First-principles data

Compound & Space group & Case & Method & Volume [Å³/atom] & experiment \\
\hline
nickel chromium sulfide (NiCr₂S₄) & No. 11 & - & r2SCAN+rVV10 & 15.9 & - \\
TlAu(CN)₂ & No. 166 & - & r²SCAN & 23.1 & - \\
calcium copper hydride (CaCuH₃) & No. 221 & - & r²SCAN & 9.3 & - \\
lithium nickel oxide (LiNiO₂) & No. 15 & - & r²SCAN & 8.3 & - \\
calcium magnesium cadmium sulfide (Ca₂MgCdS₄) & No. 166 & - & r2SCAN+rVV10 & 20.8 & - \\
manganese zirconium oxide (Mn₇ZrO₁₂) & No. 71 & - & r²SCAN & 10.1 & - \\
K₂Se₂S & No. 36 & treated as non-magnetic & r²SCAN & 30.3 & - \\
Ba(OH)2 & P63mc & - & r2SCAN+rVV10 & 12.8 & Ba(OH)2 (P21/c): volume 12.44 Å³/atom (200 K, diffraction) \\
sodium magnesium arsenide (NaMgAs) & No. 62 & - & HSEsol & 21.3 & NaMgAs (P4/nmm): volume 23.26 Å³/atom (diffraction) \\
Fe2GaMoO6 & Pna21 & - & r2SCAN+U & 11.1 & - \\
TaFeB & P-62m & no spin & GGA-PBE & 10.9 & - \\
Ti-W compound Ti₇W & No. 2 & - & r²SCAN & 17.2 & - \\
PuSiO₄ & No. 141 & - & r²SCAN & 12.6 & - \\
KSi₂N₃ & No. 36 & - & r²SCAN & 11.2 & - \\
SiH₂ & No. 63 & - & GGA-PBE & 20.7 & - \\
magnesium iron chromium oxide (MgFeCrO₄) & No. 36 & - & r²SCAN & 10.3 & - \\
(H3O)2Ca(SO4)2 & P-1 & - & r2SCAN+D3 & 11.3 & - \\
TaOs2B & Cmcm & - & r²SCAN & 12.8 & - \\
manganese molybdenum fluoride (Mn₃Mo₂F₁₂) & No. 148 & - & r²SCAN & 13.5 & - \\
betaII-Li₂MnSiO₄ & - & - & r2SCAN+U & 10.5 & volume 10.52 Å³/atom (295 K, diffraction) \\
chromium beryllium boride (CrBeB) & No. 63 & - & GGA-PBE & 8.6 & - \\
YZrO₂N & No. 62 & - & r²SCAN & 13.1 & - \\
potassium rhenium nitride (K₂ReN₃) & No. 63 & - & r2SCAN+rVV10 & 16.4 & - \\
Sr2SeS & R-3m & - & r2SCAN+rVV10 & 28.8 & - \\
manganese cobalt silicide (Mn₃Co₂Si₃) & No. 193 & - & r2SCAN+rVV10 & 11.8 & - \\
manganese nickel beryllium phosphide (MnNiBe₂P) & No. 129 & - & r2SCAN+rVV10 & 10.5 & - \\
lithium titanium fluoride (Li₃Ti₄F₁₈) & No. 148 & - & r²SCAN & 16.5 & - \\
europium zinc phosphide (EuZn₂P₂) & No. 164 & - & r2SCAN+rVV10 & 19.4 & - \\
AsO2Cl3 & Cc & - & r²SCAN & 25.7 & - \\
V4C2N & P63/mmc & - & r²SCAN & 9.6 & - \\
NaGd3F10 & R3m & - & GGA-PBE & 13.6 & - \\
niobium arsenide (NbAs) & No. 187 & - & r2SCAN+rVV10 & 17.4 & NbAs (I41md): volume 17.39 Å³/atom (diffraction) \\